Calculated properties

1. TiMo2Ir [F-43m]: PBEsol (remark: without LO-TO splitting) highest-frequency Γ mode without LO–TO splitting 237 cm^-1
2. W2NbB2 [P4/mbm]: HSE06 (remark: without LO-TO splitting) highest-frequency Γ mode without LO–TO splitting 607 cm^-1
3. monoclinic iridium dinitride [P2₁/c]: r²SCAN (remark: without LO-TO splitting) highest-frequency Γ mode without LO–TO splitting 882 cm^-1
4. tetragonal AgCu₂SbTe₄ [I-42m], -0.75% biaxial strain in the (110) plane: MACE-MPA-0 (machine-learned potential) (remark: without LO-TO splitting) highest-frequency Γ mode without LO–TO splitting 159 cm^-1
5. tetragonal InHCl [I4/mmm], at 6 GPa: PBEsol (remark: doubtful: two programs disagree under PBEsol; without LO-TO splitting) highest-frequency Γ mode without LO–TO splitting 3999 cm^-1
6. tetragonal titanium zirconium niobium silicide TiZrNb₂Si₂ [I4mm]: PBEsol (remark: without LO-TO splitting) highest-frequency Γ mode without LO–TO splitting 394 cm^-1
7. tetragonal LaPdGe₂Si [I4mm]: PBEsol (remark: without LO-TO splitting) highest-frequency Γ mode without LO–TO splitting 347 cm^-1
8. Ga5Al2As4Sb3 [R3m], -1% biaxial strain in the (10-10) plane: PBEsol (remark: without LO-TO splitting) highest-frequency Γ mode without LO–TO splitting 367 cm^-1
9. rhombohedral CaZn₃SeTe₃ [R3m]: LDA (remark: without LO-TO splitting) highest-frequency Γ mode without LO–TO splitting 241 cm^-1
10. trigonal Sn₂Ge₉C [P3m1]: SevenNet-0 (machine-learned potential) (remark: doubtful: it relaxed to a cell whose proportions differ from the given one's by over 8%; without LO-TO splitting) highest-frequency Γ mode without LO–TO splitting 509 cm^-1
11. Sn7Si3 [R3m]: PBEsol (remark: without LO-TO splitting) highest-frequency Γ mode without LO–TO splitting 431 cm^-1
12. trigonal Hf₂TiS₃Se₃ [P3m1]: r²SCAN+D3(BJ) (remark: without LO-TO splitting) highest-frequency Γ mode without LO–TO splitting 333 cm^-1
13. rhombohedral Hg₄Cd₃Se₂Te₅ [R3m], on the lattice of Hg4Zn3Se2Te5: PET-OMat-S (machine-learned potential) (remark: without LO-TO splitting) highest-frequency Γ mode without LO–TO splitting 190 cm^-1
14. cubic intermetallic RhIr₇ [Fm-3m]: GFN1-xTB (tight binding) (remark: without LO-TO splitting) highest-frequency Γ mode without LO–TO splitting 164 cm^-1
15. hexagonal WSSe [P-6m2], +2.4% shear strain between [1-100] and [0001]: r²SCAN+D3(BJ) (remark: without LO-TO splitting) highest-frequency Γ mode without LO–TO splitting 431 cm^-1 [experiment: WSSe (P3m1): highest zone-centre phonon 422 cm⁻¹ (film, 1 layer, 10 K, Raman)]
16. tetragonal intermetallic ZrTi₂CdIn₂ [I4/mmm]: PBEsol (remark: without LO-TO splitting) highest-frequency Γ mode without LO–TO splitting 249 cm^-1